{"formula": "1T-SiTe2", "sg": "P-3m1", "xc": "BEEF-vdW", "calculated bandgap [eV]": 0.00}
{"formula": "WCoPt2", "sg": "I4/mmm", "case": "no spin", "xc": "DFT-r2SCAN", "calculated bandgap [eV]": 0.00}
{"formula": "Rb2PbHfSe4", "sg": "P1, no. 1", "xc": "DFT-HSE06", "calculated bandgap [eV]": 1.58}
{"formula": "Ta2Ag3", "sg": "I4/mmm, no. 139", "case": "keeping the Ta2Cu3 lattice", "xc": "DFT (LDA)", "calculated bandgap [eV]": 0.00}
{"formula": "xenon (Xe)", "sg": "P63/mmc, no. 194", "xc": "HSE06+D3", "calculated bandgap [eV]": 7.38, "expt.": "Xe (solid, Fm-3m): band gap = 9.33 eV"}
{"formula": "Pb2Y2ZnW2O12", "sg": "R-3, no. 148", "xc": "DFT-HSE06", "calculated bandgap [eV]": 3.79}
{"formula": "ZrNbSn2Te8", "sg": "Pm", "xc": "HSE06+D3(BJ)", "calculated bandgap [eV]": 0.00}
{"formula": "CsZnP", "sg": "P-6m2, no. 187", "case": "under uniaxial strain of -1.6% in the [1-100] direction", "xc": "DFT-HSE06", "calculated bandgap [eV]": 1.37}
{"formula": "WMoRuCo5", "sg": "C2, no. 5", "xc": "DFT-HSE06", "calculated bandgap [eV]": 0.00}
{"formula": "Sc2GeSe4", "sg": "Fd-3m, no. 227", "xc": "DFT-PBEsol", "calculated bandgap [eV]": 0.56}
{"formula": "CsPdO6Br", "sg": "P312, no. 149", "xc": "DFT-HSE06", "calculated bandgap [eV]": 3.25}
{"formula": "C16H11ClO", "sg": "P1, no. 1", "xc": "HSE06+D3", "calculated bandgap [eV]": 3.18}
{"formula": "ZrPd5Ga", "sg": "P4/mmm, no. 123", "case": "under uniaxial strain of -1% in the [001] direction", "xc": "HISS", "calculated bandgap [eV]": 0.00}
{"formula": "BaZn2As2", "sg": "P-3m1, no. 164", "case": "+2% biaxial strain parallel to (0001)", "xc": "DFT-HSE06", "calculated bandgap [eV]": 0.43, "expt.": "unstrained BaZn2As2 (tetragonal ThCr2Si2-type (beta), I4/mmm): band gap = 0.23 eV (ceramic, four-probe dc conductivity)"}
{"formula": "FeCo3Ni3", "sg": "I4mm, no. 107", "xc": "DFT-HSE06", "calculated bandgap [eV]": 0.00}
{"formula": "Pb2AgCuS2F2", "sg": "P-4m2, no. 115", "xc": "GW (G0W0 from PBE)", "calculated bandgap [eV]": 1.56}
{"formula": "Hf6Al2PN", "sg": "C2/m, no. 12", "xc": "HSEsol", "calculated bandgap [eV]": 0.00}
{"formula": "GaAlPAs", "sg": "Pmm2, no. 25", "case": "+1.5% biaxial strain parallel to (100)", "xc": "GW (G0W0 from r2SCAN)", "calculated bandgap [eV]": 1.85}
{"formula": "Ga3NAs2", "sg": "I-4m2", "case": "+0.8% biaxial strain in the (001) plane", "xc": "DFT-HSE06", "calculated bandgap [eV]": 0.33}
{"formula": "AgFeP", "sg": "P4/nmm", "case": "at 1.5 GPa", "xc": "DFT-HSE06", "calculated bandgap [eV]": 0.00}
{"formula": "c-titanium disulphide", "case": "under uniaxial strain of -2.4% in the [001] direction", "xc": "WC", "calculated bandgap [eV]": 0.00, "expt.": "unstrained TiS2 (C6 (CdI2 type), P-3m1): optical gap = 0.7 eV (298 K, near-stoichiometric, slightly Ti-rich)"}
{"formula": "LaCr2SiGeC", "sg": "P4mm", "xc": "DFT-HSE06", "calculated bandgap [eV]": 0.00}
{"formula": "Ag8In3Sn", "sg": "R3m, no. 160", "case": "keeping the Cu8In3Sn lattice", "xc": "DFT-HSE06", "calculated bandgap [eV]": 0.00}
{"formula": "Ta2Mo5", "sg": "C2/m, no. 12", "case": "keeping the V2Mo5 lattice", "xc": "DFT-HSE06", "calculated bandgap [eV]": 0.00}